Calculated properties

Calculations on C2H10Br2N4OS2 (P2/c) with r²SCAN+rVV10 yield a K/μ of 2.96, a vl of 3.20 km s⁻¹, a shear sound velocity of 1.54 km s⁻¹, a mean sound speed of 1.74 km s⁻¹, a Debye temperature of 225 K and a glass limit of κ_lat of 0.66 W/m-K.

Calculations on Hf5S8 (C2/m) with r²SCAN (remark: metallic, and in good metals electrons carry most of the heat) yield a K/μ of 1.64, a vl of 4.43 km s⁻¹, a shear sound velocity of 2.57 km s⁻¹, a mean sound speed of 2.85 km s⁻¹, a Debye temperature of 308 K and a glass limit of κ_lat of 0.70 W/m-K.

Calculations on CuMoO₄-III with r²SCAN yield a K/μ of 1.97, a vl of 5.64 km s⁻¹, a shear sound velocity of 3.10 km s⁻¹, a mean sound speed of 3.46 km s⁻¹, a Debye temperature of 461 K and a glass limit of κ_lat of 1.3 W/m-K.

With r²SCAN+rVV10, we obtain for BiSnSe3 (P21/m) (remark: metallic, and in good metals electrons carry most of the heat) a K/μ of 2.62, a vl of 2.89 km s⁻¹, a shear sound velocity of 1.46 km s⁻¹, a mean sound speed of 1.63 km s⁻¹, a Debye temperature of 159 K and a glass limit of κ_lat of 0.35 W/m-K.

Calculations on orthorhombic Au₄InSn₅ (Immm, No. 71) with r²SCAN (remark: metallic, and in good metals electrons carry most of the heat) yield a K/μ of 4.31, a vl of 2.98 km s⁻¹, a shear sound velocity of 1.25 km s⁻¹, a mean sound speed of 1.42 km s⁻¹, a Debye temperature of 143 K and a glass limit of κ_lat of 0.35 W/m-K.

Calculations on orthorhombic YSc₂As (Cmcm, No. 63) with r²SCAN (remark: metallic, and in good metals electrons carry most of the heat) yield a K/μ of 1.57, a vl of 5.45 km s⁻¹, a shear sound velocity of 3.20 km s⁻¹, a mean sound speed of 3.55 km s⁻¹, a Debye temperature of 369 K and a glass limit of κ_lat of 0.81 W/m-K.

Calculations on triclinic Cs₄FeO₃ (P1̄, No. 2) with r²SCAN+U+rVV10 yield a K/μ of 3.07, a vl of 2.89 km s⁻¹, a shear sound velocity of 1.38 km s⁻¹, a mean sound speed of 1.55 km s⁻¹, a Debye temperature of 156 K and a glass limit of κ_lat of 0.36 W/m-K.

With r²SCAN+rVV10, we obtain for monoclinic CsPb₃Br₇ (C2/m, No. 12) a K/μ of 2.47, a vl of 2.54 km s⁻¹, a shear sound velocity of 1.30 km s⁻¹, a mean sound speed of 1.46 km s⁻¹, a Debye temperature of 134 K and a glass limit of κ_lat of 0.27 W/m-K.

With r²SCAN+U, we obtain for CoNb3(PO4)6 (P1) a K/μ of 1.99, a vl of 5.90 km s⁻¹, a shear sound velocity of 3.23 km s⁻¹, a mean sound speed of 3.60 km s⁻¹, a Debye temperature of 445 K and a glass limit of κ_lat of 1.2 W/m-K.

With r²SCAN, we obtain for rhombohedral LaIr₃Si₇ (R3̄c, No. 167) a K/μ of 1.41, a vl of 6.32 km s⁻¹, a shear sound velocity of 3.82 km s⁻¹, a mean sound speed of 4.22 km s⁻¹, a Debye temperature of 502 K and a glass limit of κ_lat of 1.2 W/m-K.

Calculations on monoclinic Tl(HF)₂(AsF₆)F₂ (P2₁/c, No. 14) with r²SCAN+rVV10 yield a K/μ of 2.81, a vl of 2.84 km s⁻¹, a shear sound velocity of 1.40 km s⁻¹, a mean sound speed of 1.57 km s⁻¹, a Debye temperature of 205 K and a glass limit of κ_lat of 0.61 W/m-K.

Calculations on tetragonal MgIn₂GeN₄ (I4̄2m, No. 121) with r²SCAN yield a K/μ of 2.14, a vl of 6.44 km s⁻¹, a shear sound velocity of 3.45 km s⁻¹, a mean sound speed of 3.86 km s⁻¹, a Debye temperature of 481 K and a glass limit of κ_lat of 1.3 W/m-K.

Calculations on monoclinic CaRhO₃ (P2₁/m, No. 11) with r²SCAN (remark: metallic, and in good metals electrons carry most of the heat) yield a K/μ of 2.08, a vl of 6.76 km s⁻¹, a shear sound velocity of 3.65 km s⁻¹, a mean sound speed of 4.08 km s⁻¹, a Debye temperature of 544 K and a glass limit of κ_lat of 1.6 W/m-K. As measured, CaRhO3 (Cmcm) has a Debye temperature of 524 K (calorimetric, heat capacity).

Calculations on tetragonal LaYNi₂B₂N₂ (P4mm, No. 99) with r²SCAN (remark: metallic, and in good metals electrons carry most of the heat) yield a K/μ of 2.01, a vl of 6.56 km s⁻¹, a shear sound velocity of 3.59 km s⁻¹, a mean sound speed of 4.00 km s⁻¹, a Debye temperature of 517 K and a glass limit of κ_lat of 1.4 W/m-K.

With r²SCAN, we obtain for tetragonal SrPt₃Ge (I4mm, No. 107) (remark: metallic, and in good metals electrons carry most of the heat) a K/μ of 2.91, a vl of 3.91 km s⁻¹, a shear sound velocity of 1.90 km s⁻¹, a mean sound speed of 2.13 km s⁻¹, a Debye temperature of 237 K and a glass limit of κ_lat of 0.60 W/m-K.

Calculations on orthorhombic MgZr₅Ru₆ (Immm, No. 71) with r²SCAN (remark: metallic, and in good metals electrons carry most of the heat) yield a K/μ of 2.12, a vl of 5.82 km s⁻¹, a shear sound velocity of 3.13 km s⁻¹, a mean sound speed of 3.50 km s⁻¹, a Debye temperature of 406 K and a glass limit of κ_lat of 1.0 W/m-K.